Computed values

Task: estimate the r2SCAN result for UCuP2 (space group P4/nmm).
Answer: mean atomic volume 17 A^3/atom

Q: What does HSE06 give for V10Cr (space group C2/m) (remark: doubtful: it relaxed to a cell whose proportions differ from the given one's by over 8%)?
A: The mean atomic volume is 13 A^3/atom.

Q: What does r2SCAN+D3(BJ) give for GeIF3 (space group Cmc21) (at 3 GPa)?
A: The mean atomic volume is 19 A^3/atom.

Q: What does PBEsol give for Y3Tl (space group Pm-3m)?
A: The mean atomic volume is 27 A^3/atom.

Task: estimate the PBE0 result for antiperovskite Ca3SnO (-0.75% biaxial strain in the (110) plane).
Answer: mean atomic volume 22 A^3/atom
Measurements on unstrained Ca3SnO (Pm-3m) find a volume of 22.59 Å³/atom (diffraction).

Task: estimate the HSE06+D3 result for carbon dioxide (space group Pbcn) (remark: doubtful: two programs disagree under rVV10).
Answer: mean atomic volume 16 A^3/atom
Measurements on CO2 (Pa-3) find a volume of 14.82 Å³/atom (150 K, diffraction).

Q: What does SevenNet-0 (machine-learned potential) give for Pd4Se (space group P-421c)?
A: The mean atomic volume is 16 A^3/atom.

Task: estimate the MACE-MPA-0 (machine-learned potential) result for K7NaO4 (space group Imm2).
Answer: mean atomic volume 25 A^3/atom